CdGeSiSrZn [C2] was studied in PET-OMAD-S (machine-learned potential), where its volume equals 20.8 Å^3/atom. Ti3Al (trititanium aluminide) [Fmmm] was studied in HSE06, where its volume equals 16.6 Å^3/atom. In the lab, Ti3Al (P63/mmc) shows a volume of 16.72 Å³/atom (300 K, diffraction). Ge3Si [P-3m1] was studied in TPSS, where its volume equals 22.7 Å^3/atom. Zn6TiO8 [Fm-3m] was studied in PBEsol, where its volume equals 10.3 Å^3/atom. Within PBEsol, PbSi5Sn2 [Cmm2] is found to have a volume of 25.4 Å^3/atom. Within BEEF-vdW, V3Zn [P4/mmm] is found to have a volume of 13.8 Å^3/atom. Within mBEEF, WPdNi4 [F-43m] is found to have a volume of 11.5 Å^3/atom. Within LDA, Cu3AsTe2Se2 [C2] is found to have a volume of 23.5 Å^3/atom. Within LDA, BrInO4Sb2 [P4/mmm] is found to have a volume of 15.3 Å^3/atom. Within PET-MAD-S 1.6 (machine-learned potential), C2Ta3 [P-3m1] is found to have a volume of 12.8 Å^3/atom. BiCsF6K2 [R3] (at a pressure of 3 GPa) was studied in CAM-B3LYP, where its volume equals 19.7 Å^3/atom. ordered Rb0.5K1.5NaAs [P3m1] (uniaxial strain ε = -2% along [11-20]) was studied in PET-OMat-S (machine-learned potential), where its volume equals 34.4 Å^3/atom. ordered FeSi0.25Ge0.75 [Im-3m] was studied in PET-OMat-S (machine-learned potential), where its volume equals 11.6 Å^3/atom. AuCdCuGeTe4 [I-4] was studied in r²SCAN+rVV10, where its volume equals 29.5 Å^3/atom. Within optB88-vdW, Cs3K2AuSb2 [R-3m] is found to have a volume of 41.7 Å^3/atom. Be2MgSe5Zn2 [R3m] was studied in r2SCAN, where its volume equals 21.2 Å^3/atom.